Calculated properties

formula & space group & functional & result & experiment \\
\hline
FeHf6Te2 & P-62m & DFT-r2SCAN & site moments (Fe) 1.19 μB & - \\
SbTeU & P4/nmm & r²SCAN+rVV10 & site moments (U) 2.60 μB; site moments (Sb) -0.05 μB; site moments (Te) -0.07 μB & ordered moment 1.93 μB (tetragonal P4/nmm, single crystal, for U, magnetization) \\
K2CeSnTe4 & P2/m & r²SCAN+rVV10 & site moments (Ce) 0.86 μB & - \\
Cu2O10Se2Tl & C2/m & DFT-r2SCAN & site moments (Cu) 0.05 μB & - \\
NbS8Ta4 & P6_3/mmc & DFT-r2SCAN & site moments (Nb) 1.02 μB & - \\
As2Cs3O6Sr & P-3m1 & DFT-r2SCAN & site moments (O) 0.09 μB & - \\
Fe3PdPt6 & P2_1/m & DFT-r2SCAN & site moments (Pd) 0.15 μB & - \\
Ni4Pd15Pt & P4/mmm & DFT-r2SCAN & site moments (Pt) 0.30 μB & - \\